DFT results

At the HSE level, monoclinic magnesium tetraphosphide (MgP4) (P2_1/c, No. 14) shows a calculated smallest direct gap of 1.358 eV. At the r²SCAN level, Ta4Mo (R-3m) (remark: without LO-TO splitting) shows a top optical phonon of 210 cm⁻¹. At the RPA@r²SCAN level, hexagonal TiPdAl (P6_3/mmc, No. 194) shows an energy of formation of -0.7 eV per atom. According to r²SCAN, CdZnSi2As4 (I-4) has a lowest optical phonon at the zone centre (negative if imaginary) of 63.44 cm⁻¹. According to GGA-PBEsol, tetragonal Al2LaInSi (I4mm, No. 107) has a lowest optical phonon at the zone centre (negative if imaginary) of 85.65 cm⁻¹, a resistivity from phonons at 300 K (in the basal plane) of 37.49 μΩ cm, a resistivity from phonons at 300 K (along c) of 26.42 μΩ cm, an electron-phonon coupling constant λ of 0.605 and an electrons' mean free path at 300 K of 5.301 nm. According to HSE, orthorhombic ScIrGa2 (Cmcm, No. 63) (+3% uniaxial deformation along [010], cell otherwise fixed) has a calculated band gap of 0.0 eV. According to LC-ωPBE, orthorhombic AlB2P2As (Imm2, No. 44) (+1% biaxial strain parallel to (100)) has a calculated band gap of 5.6 eV. According to HSE, rhombohedral AuLiF6 (R-3, No. 148) has a calculated band gap of 4.2 eV. According to vdW-DF-cx, tetragonal Ta2TiVN4 (P4mm, No. 99) has a calculated band gap of 0.0 eV. According to GGA-PBEsol, orthorhombic MgYGaO4 (Imma, No. 74) has a mean electron mass of 0.32 electron masses. According to r²SCAN, ZrMo2O8 (C2/c) (+2% uniaxial strain along [100]) has a longest distance from Mo to its first shell of neighbours of 2.072 Å and a mean transverse strain of -0.991 %. According to EAM (force field), rhombohedral WTi5 (R32, No. 155) (at the lattice parameters of WAl5) (remark: doubtful: it relaxed to a cell whose proportions differ from the given one's by over 8%) has a lowest optical phonon at the zone centre (negative if imaginary) of 98.76 cm⁻¹. At the SCC-DFTB (tight binding) level, lonsdaleite silicon (+1% biaxial strain parallel to (11-20)) shows a volume of 21 Å³ per atom. In experiments on unstrained Si (Fd-3m), the volume is 20.02 Å³/atom (298 K, diffraction). According to GGA-PBEsol, rhombohedral Sr7CaP4 (R3m, No. 160) (remark: without LO-TO splitting) has a top optical phonon of 261 cm⁻¹. At the GGA-PBEsol level, trigonal HfN2O6F2 (P-3m1, No. 164) (remark: doubtful) shows a hole mass (harmonic mean over directions) of 2.314 m_e. At the HSE level, tetragonal Sc2NbZn (P4/mmm, No. 123) (remark: without LO-TO splitting) shows a top optical phonon of 226 cm⁻¹.